As$_{2}$In$_{3}$Sb (space group I-4m2) by PBEsol → shear modulus (Hill average) 24.26 GPa, Young's modulus (Hill average) 62.95 GPa, elastic constant C11 89.41 GPa, elastic constant C12 25.42 GPa, elastic constant C13 41.02 GPa, elastic constant C33 72.56 GPa
As$_{3}$Cl$_{3}$Cs$_{4}$ (space group Cm) by PBEsol (remark: doubtful) → hole mass (harmonic mean over directions) 5.593 m_e
corundum-type indium(III) oxide (space group R-3c) by PET-OMat-S+D3(BJ) (machine-learned potential) → volume 13 Å³/atom; vs experiment: volume = 12.61 Å³/atom (diffraction)
copper (space group Fm-3m) by r2SCAN+SOC → volume 11 Å³/atom; vs experiment: volume = 11.81 Å³/atom (diffraction)
O$_{6}$RbW$_{2}$ (space group Fm-3m) by PBEsol → lattice constant a 7.762 Å, density 7.801 g/cm³, mean distance to the nearest neighbour 2.030 Å, shortest distance from O to its first shell of neighbours 1.940 Å, longest distance from O to its first shell of neighbours 1.940 Å
IRbS$_{4}$ (space group F-43m) by MACE-MPA-0 (machine-learned potential) → elastic constant C11 -33.91 GPa, elastic constant C12 21.60 GPa, elastic constant C44 -4.95 GPa
HfO$_{4}$Sn (space group Cmmm), +3% (001) biaxial strain by PBEsol → longest distance from Sn to its first shell of neighbours 2.139 Å, strain normal to the (001) plane -1.719 %
Au$_{4}$OS (space group P-43m) by PBEsol+D3(BJ) → volume 20 Å³/atom
AlCo$_{8}$Ta$_{3}$ (space group P3m1) by LDA → density 12.32 g/cm³, mean distance to the nearest neighbour 2.418 Å, lattice constant a 4.635 Å, lattice constant c 7.544 Å, mean distance from the Al site to its 16 nearest neighbours 2.732 Å
ordered Ca$_{0.5}$Sr$_{0.5}$HfO$_{3}$ (space group P4/mmm) by PBEsol → mean electron effective mass 0.48 m_e
rubidium fluoride (space group Fm-3m), uniaxial strain ∥ [110]: +1% by LDA → theoretical band gap 5.7 eV; vs experiment: unstrained RbF (Fm-3m): band gap = 10.4 eV
ordered W$_{0.75}$Mo$_{0.25}$S$_{0.5}$Se$_{1.5}$ (space group P3m1) by GFN1-xTB (tight binding) → theoretical band gap 1.1 eV
GeSiO4 (space group P21), +1.5% uniaxial strain along [100] by GW (G₀W₀@PBE) → theoretical band gap 7.7 eV
Ag$_{2}$PdSn (space group Pm), -1.5% (100) biaxial strain by r2SCAN → density of states within about 0.2 eV of the Fermi level 0.328 states/eV per atom, energy relative to the unstrained cell 3.572 meV/atom, mean in-plane stress, positive in tension -1.690 GPa
bismuth ruthenium aluminum oxide Bi2RuAlO6 (space group R-3, #148) by PBE+U → net magnetic moment 0.1 μB/atom
NbSSe (space group P3m1) by PBE (remark: doubtful: it includes the strain energy of another functional's geometry) → formation energy -0.9 eV/atom